Formula, Symmetry, System, measured, Theory, Remark, Volume [Å^3/atom]
2H-BaMnO3, P63/mmc, -1.5% biaxial strain parallel to (0001), unstrained BaMnO3 (P63/mmc): volume = 13.54 Å³/atom (diffraction), GGA-PBEsol, -, 13.2
orthorhombic Hf3N2O3, Cmcm, "ε_[001] = +2.25%, uniaxial", -, MACE-MPA-0 (machine-learned potential), -, 14.3
AlBNP, P3m1, -, -, GGA-PBE, -, 11.6
Na2FBr, P4/mmm, -, -, DFT-LDA, -, 19.2
beta-PbF2, -, -, volume = 18.02 Å³/atom (diffraction), r2SCAN meta-GGA, -, 17.3
ZnCd3S4, Cm, -, -, GGA-PBEsol, -, 23.2
IrSn2, Fm-3m, at 4 GPa, IrSn2 (Fm-3m) at ambient pressure: volume = 21.22 Å³/atom (diffraction), GGA-PBE, -, 21.7
YScIn2N4, Cm, +2% biaxial strain in the (100) plane, -, GGA-PBE, -, 13.5
LiAgCl2, R-3m, -, -, GGA-PBEsol, -, 18.4
tetragonal Li2FeZrF8, I-4, -, -, PBE+U, -, 11.1
4H-SiC, P63mc, +0.8% uniaxial strain along [1-100], unstrained SiC (R3m): volume = 10.35 Å³/atom (diffraction), GGA-PBEsol, -, 10.4
monoclinic MgVAsO6, Cm, -, -, GGA-PBEsol, -, 12.5
hexagonal Ni3N, -, +1% biaxial strain parallel to (0001), -, GGA-PBE, -, 10.0
monoclinic Ti3O5, C2/m, +0.5% biaxial strain parallel to (100), unstrained Ti3O5 (C2/m): volume = 10.93 Å³/atom (diffraction), GFN1-xTB (tight binding), -, 10.0
orthorhombic Sr2HfTiO6, Pmm2, "ε_[100] = +0.75%, uniaxial", -, MACE-MPA-0 (machine-learned potential), -, 13.4
LiF, Fm-3m, +0.5% biaxial strain in the (001) plane, unstrained LiF (Fm-3m): volume = 8.17 Å³/atom (diffraction), PET-OMAD-S (machine-learned potential), -, 8.1
tetragonal Cs2PbSnBr6, P4/mmm, -, -, MACE-MPA-0 (machine-learned potential), -, 42.2
rhombohedral GeGa2Te4, R-3m, -, -, r2SCAN meta-GGA, -, 28.4
tetragonal SnMgO2, P4mm, -, -, DFT-LDA, -, 16.8
Sn2BiSb3Te8, Cm, -0.75% biaxial strain in the (100) plane, -, rev-vdW-DF2, -, 32.8
tetragonal ZrHfN2, P4/mmm, -, -, GGA-PBE, -, 11.8
trigonal SrAl2Si2, P-3m1, -, -, r2SCAN meta-GGA, -, 22.6
orthorhombic AuGa8Sb, C222, -, -, PET-OMat-S (machine-learned potential), -, 20.8
ZnS, P63/mmc, -, "ZnS (10-layer polytype, P63mc): volume = 19.76 Å³/atom (diffraction)", r2SCAN meta-GGA, -, 16.4
rhombohedral Al4P3Sb, R3m, -, -, GGA-PBE, -, 23.0
trigonal ScGaN2, P3m1, -, -, DFT-LDA, -, 12.5
monoclinic Mg2CdCaO4, Cm, -, -, GGA-PBEsol, -, 14.3
TiNbO4, I-4m2, -, -, GGA-PBEsol, -, 12.1
tetragonal ScAlN2, I41/amd, +0.8% biaxial strain parallel to (001), -, SevenNet-0 (machine-learned potential), -, 10.3
HfWNb2O8, Cmm2, -, -, PET-OMat-S (machine-learned potential), -, 12.6
cubic Mn8CN, Fm-3m, -, -, GGA-PBE, doubtful, 10.6
rhombohedral Ag2TaNbO6, R3, -, -, PW91, -, 12.5